First-principles data

IrPb (No. 194) | PBEsol | Debye characteristic temperature from elastic data: 214.4 K
In2Al3P4Sb (No. 44), at the lattice parameters of In2Al3As4Sb | PBEsol | Debye characteristic temperature from elastic data: 346.5 K
MgAl2O4 (Cmcm) | PBEsol | Debye characteristic temperature from elastic data: 915.6 K [experimental value: MgAl2O4 (spinel, Fd-3m): Debye temperature 864 K (single crystal, 298 K, from elastic constants, natural, quenched, cation-disordered)]
Cr2AlC (No. 160) | r2SCAN | Debye characteristic temperature from elastic data: 769.4 K [experimental value: Cr2AlC (P63/mmc): Debye temperature 644 K (polycrystal, from elastic constants, ultrasonic speeds of sound)]
AlIn3Ga4As6Sb2 (No. 6) | PET-OMAD-S (machine-learned potential) | Debye characteristic temperature from elastic data: 257.8 K
Ti3N2O (C2/m) | r2SCAN | Debye characteristic temperature from elastic data: 833.6 K
TiV2CN2 (No. 139) | PET-OMat-S (machine-learned potential) | Debye characteristic temperature from elastic data: 858.1 K
Ti3SiC (No. 63) | HSE06 | Debye characteristic temperature from elastic data: 719.9 K